When monoclinic NO2 in P21/c (at 2 GPa) is calculated with HSE06+D3, the cell volume per atom is 11.6 Å³/atom. In experiments on NO2 (P21/c) at ambient pressure, the volume is 13.54 Å³/atom (228 K, diffraction). When SiGe₃ in R3m (+3% biaxial strain in the (0001) plane) is calculated with GFN1-xTB (tight binding), the cell volume per atom is 24.7 Å³/atom. When beta-diniobium carbide in P3̄1m is calculated with mBEEF, the cell volume per atom is 13.8 Å³/atom. When CaBiS2Br in C2/m (+3% biaxial strain in the (010) plane) is calculated with DFT (r2SCAN), the cell volume per atom is 28.9 Å³/atom. When K2PbI4 in C2/m is calculated with AM05, the cell volume per atom is 44.3 Å³/atom. We ran PET-OMAD-S (machine-learned potential) on In₆P₃AsSb₂ in P3m1 and found that its cell volume per atom is 28.8 Å³/atom. When BaCrNiAs2 in I-4m2 (at 16 GPa) is calculated with DFT (r2SCAN), the cell volume per atom is 17.8 Å³/atom. When SnC in Cm is calculated with DFT (r2SCAN), the cell volume per atom is 16.4 Å³/atom.